First-principles data

ordered InP0.5Sb0.5 (11-20) (R3m), 6.6 Å thick
functional: PBEsol
VBM depth below vacuum: 4.86 eV

Zn2MgO3 (Imm2)
functional: PBE
a-axis lattice constant: 3.278 Å
b lattice parameter: 9.799 Å
cell length c: 4.599 Å
density: 4.566 g/cm3
mean nearest-neighbour distance: 1.991 Å
minimum interatomic distance: 1.980 Å

Nb2CN (110) (P4/mmm), 6.6 Å thick
functional: PBEsol
mean nearest-neighbour distance: 2.134 Å
height difference between the highest and lowest nuclei in the film: 4.710 Å
minimum interatomic distance: 2.041 Å

ordered MgSn0.5Si0.5N2 (100) (I-4), 9.5 Å thick
functional: PBEsol
remark: doubtful: it includes the strain energy of another functional's geometry
surface energy γ: 2.94 J/m^2

Al3Ba3SiGe2 (R32)
functional: r2SCAN+rVV10
remark: doubtful: it includes the strain energy of another functional's geometry
mixing enthalpy with respect to P-6m2 BaAlGe and P-6m2 BaAlSi: -0.400 meV atom⁻¹

L12 NbZn3 (Pm-3m)
functional: PET-OMat-S (machine-learned potential)
average volume per atom: 15.3 A^3/atom
measured: volume = 15.22 Å³/atom (diffraction)

AlGaNP (11-20) (R3m), 5.3 Å thick
functional: PBE
surface energy γ: 0.73 J/m^2

wurtzite InP (10-10), 10.9 Å thick
functional: revPBE+D3(BJ)
theoretical band gap Eg: 1.10 eV
measured: InP (P63mc): band gap = 1.42 eV (nanostructure, 300 K, photoluminescence)

Mg3ZnO4 (P-6m2), neutral Mg vacancy (site 1 of 2), 32-atom cell
functional: PBE
remark: doubtful: the moment doesn't fit the electron count, so bands are partly filled on this k-mesh
M_tot per cell: 1.622 Bohr magnetons
highest spin moment of any atom: 0.155 Bohr magnetons

PdCdO2 (Pmna)
functional: PBEsol
average volume per atom: 14.0 A^3/atom

BiSc3O4Se2 (Amm2)
functional: MACE-MPA-0 (machine-learned potential)
maximum zone-centre phonon frequency ω_max of the modelled cell: 613.1 1/cm

Ti3Nb2N5 (Immm)
functional: PET-OMat-S (machine-learned potential)
E_form: -1.44 eV atom⁻¹

Al3As2Bi (100) (I-4m2), 4.2 Å thick
functional: PET-OMAD-S (machine-learned potential)
surface energy γ: 0.55 J/m^2

ordered W0.5Mo0.5N (P3m1), Hf_W defect (site 2 of 2), 1 of 8 replaced
functional: PBE
a-axis lattice constant: 5.761 Å
cell length c: 5.733 Å
average of the 6 shortest interatomic distances from the doping site: 2.238 Å
ΔV_atom/V_atom: 0.890 %

AlGa5As6 (Cm), neutral Al-on-As antisite (site 2 of 4), 36-atom cell
functional: PBE
average outward breathing displacement of the defect's nearest neighbours: 0.037 Å
largest atomic shift in the host crystal: 0.110 Å

Si4C3Ge (Pm)
functional: PBE
density of states within about 0.4 eV of the Fermi energy: 0.122 states/eV per atom